Simulation summary

compound; symmetry; case; theory; remark; result; observed
SnAl2O4; Ama2; neutral vacancy on the aluminum sublattice (V_{Al}), 42-atom supercell, referenced to the pure elements; r²SCAN+rVV10; -; formation energy 9.33 eV; -
Zr4Co7Ge6; Im-3m; neutral vacancy on the germanium sublattice (V_{Ge}), calculated in a cell of 34 atoms; r²SCAN+rVV10; -; density of states within about 0.4 eV of the Fermi level 0.584 states/eV per atom; -
PuO2; Fm-3m; substitutional chlorine on the oxygen site (Cl_{O}), 1 of 16 replaced; HSE; doubtful: it includes the strain energy of another functional's geometry; substitution energy 2.05 eV; -
Mg2Cd3SeSTe3; C2221; -; SevenNet-0 (machine-learned potential); -; volume 32.0 Å³/atom; -
Ca2Ag; I4/mmm; substitutional magnesium on the silver site (Mg_{Ag}), 1 of 9 replaced; GGA-PBEsol; -; substitution energy 0.61 eV; -
Ti3MoNi4Si4; Pm; neutral titanium on the nickel site (Ti_{Ni}) (site 1 of 4), 24-atom supercell, referenced to the pure elements; GGA-PBEsol; -; formation energy 1.54 eV; -
CuBiS2 (010); Fdd2; 9.7-Å-thick slab; r²SCAN; doubtful: the cells may differ in a second way, such as a distortion that only some of them made, so their differences needn't come from the stated change; ionization energy 4.57 eV; -
Zr3S2Se4; P3m1; substitutional phosphorus on the sulfur site (P_{S}) (site 2 of 2), 25% P doping; rVV10; -; computed gap between filled and empty levels 0.000 eV; -
SmCoSb2; P4/nmm; -; PBEsol+DMFT; -; "largest lasting moment of a d shell in the paramagnet 0.556 μB; largest instantaneous moment of a d shell 1.457 μB; mass enhancement of the quasiparticles 1.969"; -
NaZnSeH; R-3m; Cu substituting for Zn, 1 in 8; SCAN0; doubtful; computed widest gap near the Fermi level 2.134 eV; -
FeVO4; I-4m2; Sn substituting for V, 1 in 4; PBEsol+DMFT; -; "largest lasting moment of a d shell in the paramagnet 4.333 μB; largest instantaneous moment of a d shell 4.408 μB"; -
Ba2Sc2O5; Cm; F substituting for O (4-fold site), 1 in 20; MS0; doubtful: it includes the strain energy of another functional's geometry; substitution energy 0.70 eV; -
Zn2GeO4; I-42d; -; GGA-PBEsol; -; volume 12.1 Å³/atom; Zn2GeO4 (R-3): volume 13.41 Å³/atom (diffraction)
Ca2Pd3; -; (110)-cut slab, thickness ≈ 9 Å, La substituted for the outermost Ca; optB88-vdW; -; computed band gap 0.00 eV; -
Li2TlCl3; -; (010) film, about 8 Å thick (on the ordered crystal's own axes), with In for the outermost Tl; DFT-LDA; -; ionization energy 6.42 eV; -
Ca4Cu3AgTe4F4; I-42m; -; PBEsol+D3; -; computed band gap 1.57 eV; -
NbSn2S6; C2/m; substitutional lead on the tin site (Pb_{Sn}), 1 of 12 replaced; r²SCAN+D3(BJ); -; "lattice constant a 13.31 Å; lattice constant b 3.575 Å; lattice constant c 8.742 Å; mean distance from the doped site to its 6 nearest neighbours 2.770 Å; change in volume per atom 1.183 %"; -
Mg5CdGa2; Amm2; -; PET-OMat-S (machine-learned potential); -; elastic Debye temperature 248.4 K; -
YTeO; Cmce; -; r²SCAN; -; volume 20.8 Å³/atom; -
La2Rh2Zn; C2/c; -; GGA-PBEsol; -; bulk modulus 92 GPa; -
FeSi2; P4/mmm; substitutional aluminum on the silicon site (Al_{Si}), 1 of 36 replaced; r²SCAN; -; density of states within about 0.4 eV of the Fermi level 0.347 states/eV per atom; -
Pu; Fddd; (010) surface, 9.7 Å film; r²SCAN; -; "mean distance to the nearest neighbour 2.328 Å; distance between the film's outermost nuclei 8.123 Å; shortest distance between two atoms 2.288 Å"; -
PtSnTa2Se8; P3m1; -; HSE06+D3(BJ); -; density of states within about 0.4 eV of the Fermi level 0.245 states/eV per atom; -
Cs2TeI4; I4/mmm; neutral vacancy on the tellurium sublattice (V_{Te}), 28-atom supercell, referenced to the pure elements; GGA-PBEsol; doubtful; formation energy 1.88 eV; -